DFT results

When zinc blende ZnTe(110) surface (6.5 Å thick layer) is calculated with WC, the electron affinity (EA) is 3.54 eV. In the lab, ZnTe (F-43m) shows an electron affinity of 3.53 eV.

We ran AM05 on the Alᵢ⁰ defect in aluminum oxide (space group R3m) (35-atom simulation cell) and found that its total spin moment ms of the cell is 1 μ_B and its largest atomic spin magnetic moment is 0.157 μ_B.

We ran rSCAN on Re substituting for Mo in 2H-MoS2 (space group P63/mmc) (1 in 8) (remark: doubtful) and found that its total spin moment ms of the cell is 0.249 μ_B and its largest atomic spin magnetic moment is 0.118 μ_B.

We ran DFT-LDA on a two-dimensional (2D) nanosheet of antimony sulfide (space group C2/m) (1 layer thick) and found that its IP is 6.29 eV.

When Tl substituting for Sr in SrSnNCl (space group R3m) (25% Tl) is calculated with PBE+D3(BJ), the lattice parameter a is 3.676 angstrom, the unit-cell edge length c is 22.45 angstrom, the ⟨d⟩ from the doped site to its 6 NNs is 2.892 angstrom and the per-atom volume change ΔV/V0 is -1.768 %.

We ran PBE+D3(BJ) on a two-dimensional (2D) nanosheet of molybdenum ditelluride (space group P2₁/m) (2L) and found that its electronic density of states near the Fermi level (within about 0.2 eV) is 0.312 states/eV per atom.

When L12-ordered CoPd₃(111) surface (6.7 Å thick layer) is calculated with EAM (force field), the E_surf is 1.59 J/m².

We ran r²SCAN on a two-dimensional (2D) nanosheet of tantalum diselenide and found that its lattice parameter a is 3.514 angstrom and its distance between the outermost atomic planes is 3.248 angstrom.